First-principles data

r²SCAN+rVV10 run on orthorhombic ordered PbS0.125Se0.875 in #47 finished: computed widest gap near the Fermi level = 0.532 eV, computed gap between filled and empty levels = 0.532 eV
DFT (r2SCAN) run on monoclinic Al4 As3 B2 Sb3 in #8, Se_{As} center (next to 1 B), doped with 11.1% selenium finished: computed widest gap near the Fermi level = 0.487 eV, computed gap between filled and empty levels = 0.000 eV
TASK run on monoclinic Ag1 Hg1 P1 S4 in #7, Sb_{S} center (site 1 of 4), substitution level 1/16 finished: computed widest gap near the Fermi level = 0.866 eV, computed gap between filled and empty levels = 0.863 eV [experiment: undoped Ag1 Hg1 P1 S4 (Pc): band gap = 2.63 eV (optical band gap)]
GW (G₀W₀@r²SCAN) run on monoclinic Ag1 C1 N1 O1 in #11 finished: computed widest gap near the Fermi level = 3.862 eV, computed gap between filled and empty levels = 3.862 eV
HISS run on rutile GeO2 in #136 finished: computed widest gap near the Fermi level = 4.990 eV, computed gap between filled and empty levels = 4.990 eV [experiment: optical gap = 5.35 eV (rutile, direct-allowed transition)]
DD-PBE0 run on orthorhombic Al2 O5 Sn1 in #63, V_{O}⁰ center (next to 2 Al and 1 Sn), 48-atom host supercell finished: computed widest gap near the Fermi level = 5.218 eV, computed gap between filled and empty levels = 5.218 eV
hybrid DFT (HSE06) run on trigonal Ga1 In2 N6 Sc3 in #164 finished: computed widest gap near the Fermi level = 1.692 eV, computed gap between filled and empty levels = 1.692 eV
HSE12s run on β-Ge3N4 in P63/m finished: computed widest gap near the Fermi level = 4.160 eV, computed gap between filled and empty levels = 4.160 eV
TASK run on tetragonal zircon BiVO4 in #141, Ga_{Bi} center, substitution level 1/6 finished: computed widest gap near the Fermi level = 3.452 eV, computed gap between filled and empty levels = 3.452 eV
hybrid DFT (HSE06) run on monoclinic Pb1 Rb2 S4 Th1 in #10, V_{S}⁰ center (next to 2 Pb, 3 Rb and 1 Th), 32-atom host supercell finished: computed widest gap near the Fermi level = 1.542 eV, computed gap between filled and empty levels = 1.069 eV
hybrid DFT (HSE06) run on monoclinic Cd1 Hg1 Te4 Zn2 in #8, Al_{Hg} center, substitution level 1/4 finished: computed widest gap near the Fermi level = 1.147 eV, computed gap between filled and empty levels = 0.000 eV
AM05 run on In2GaAl3Sb6 in P-4m2, neutral In vacancy, 24-atom cell finished: computed widest gap near the Fermi level = 0.376 eV, computed gap between filled and empty levels = 0.000 eV